Crystal & Space group & Case & Theory & Remark & Result & expt. \\
\hline
BaCd3O4 & Cmmm & - & DFT-PBEsol & - & cell volume per atom 14.8 Å3/atom & - \\
La$_3$Cu$_2$Zn$_4$ & C2/m, No. 12 & - & AM05 & - & N(E) within ~0.2 eV of E$_F$ 0.850 states/eV per atom & - \\
Au2ZnO4 & Fd-3m & - & AM05+U+SOC & doubtful: a missing or small moment may come from starting with too little spin, or none & N(E) within ~0.4 eV of E$_F$ 1.083 states/eV per atom & - \\
Rb6O2ClBr & Cmmm & on the lattice of K6O2ClBr & DD-PBE0 & - & calculated minimum vertical band gap 3.220 eV & - \\
Zr$_2$RuGe$_2$ & P4/mbm, No. 127 & +1% uniaxial strain along [110] & hybrid DFT (HSE06) & - & N(E) within ~0.2 eV of E$_F$ 0.239 states/eV per atom; E(ε) − E(0) 1.496 meV atom⁻¹; uniaxial stress σ (positive in tension) 2.768 GPa & - \\
TiMnTe$_4$ & C2/m, No. 12 & at 2 GPa & rev-vdW-DF2 & - & N(E) within ~0.2 eV of E$_F$ 0.631 states/eV per atom; spin polarisation in the vicinity of the Fermi level -7.78 %; largest single-site spin moment (m$_{max}$) 2.751 μ_B & - \\
Rb$_2$NaBi & P6$_3$/mmc, No. 194 & on the lattice of K2NaBi & B3LYP & - & calculated energy gap 0.97 eV & - \\
GaAlTe$_3$ & Cmc2$_1$, No. 36 & - & rev-vdW-DF2 & - & electron band mass 0.23 m_e & - \\
CuAu-ordered InGaP2 & P-4m2 & - & DFT (LDA) & - & electron band mass 0.07 m_e & InGaP2 (alloy, F-43m): electron mass = 0.092 m_e (film, optically detected cyclotron resonance) \\
ZrO$_2$ & Pnma, No. 62 & - & DFT-PBEsol & - & first-shell O bond distance (max.) 2.127 Å & - \\
SnZrO$_3$ & P4mm, No. 99 & - & WC & - & harmonic average of the effective mass of holes over crystal directions 0.519 m_e & - \\
Co$_6$Sn$_5$Al & Cmmm, No. 65 & - & PBEsol+DMFT & - & maximum dynamically screened moment of a d shell in the paramagnetic state 0.385 μ_B; maximum instantaneous local moment of a d shell 1.362 μ_B; quasiparticle mass enhancement 1.694 & - \\
Mo$_3$Ru$_4$Ti & I4/mmm, No. 139 & - & PET-OMat-S (machine-learned potential) & without LO-TO splitting & top zone-centre optical mode 274 cm⁻¹ & - \\
ordered MgSi$_{0.5}$Ge$_{0.5}$O$_3$ & C2/m, No. 12 & - & MACE-MPA-0 (machine-learned potential) & - & Voigt–Reuss–Hill shear modulus 78.31 GPa; aggregate Young's modulus Y (VRH) 205.7 GPa; ν$_{VRH}$ 0.313; polycrystalline longitudinal sound velocity 7.940 km s⁻¹; polycrystalline shear wave velocity 4.142 km s⁻¹; elastic Debye temperature θ$_D$ 665.2 K & - \\
IrRh$_2$Co$_2$Cu$_3$ & Fmmm, No. 69 & - & SOGGA & doubtful: it includes the strain energy of another functional's geometry & formation energy per atom 0.17 eV/atom & - \\
HfTiSSe2Te & Pm & +2.25% shear strain between [001] and [010] & rev-vdW-DF2 & doubtful: the cells may differ in a second way, such as a distortion that only some of them made, so their differences needn't come from the stated change & N(E) within ~0.2 eV of E$_F$ 0.205 states/eV per atom; E(ε) − E(0) 0.911 meV atom⁻¹ & - \\
Cd$_4$MnS$_4$Se & I-4, No. 82 & spins ferromagnetic & hybrid DFT (HSE06) & - & largest single-site spin moment (m$_{max}$) 4.466 μ_B & - \\
KTlHg$_2$Sb$_2$ & P-3m1, No. 164 & - & hybrid DFT (HSE06) & - & calculated energy gap 0.00 eV & - \\
ordered Hg$_{0.6}$Zn$_{0.4}$S & R3m, No. 160 & - & DFT (r2SCAN) & - & calculated energy gap 0.35 eV & - \\
Rb3ErV2O8 & P-3m1 & on the lattice of K3ErV2O8 & DFT-PBEsol & - & largest single-site spin moment (m$_{max}$) 2.883 μ_B & - \\
Nb$_3$CN$_2$ & Immm, No. 71 & +3% shear strain between [010] and [001] & r²SCAN+rVV10 & - & N(E) within ~0.2 eV of E$_F$ 0.353 states/eV per atom & - \\
Ca2SeF2 & P-3m1 & on the lattice of Ca2SF2 & HSE06+BSE & - & index of refraction n at a wavelength of 589 nm accounting for electron-hole attraction 2.087 & - \\
YAg$_2$Pb$_2$ & I4/mmm, No. 139 & - & HSE12s & - & calculated energy gap 0.00 eV & - \\
In$_6$GaP$_4$As$_3$ & R3m, No. 160 & - & DFT-PBEsol & - & formation energy per atom -0.21 eV/atom & - \\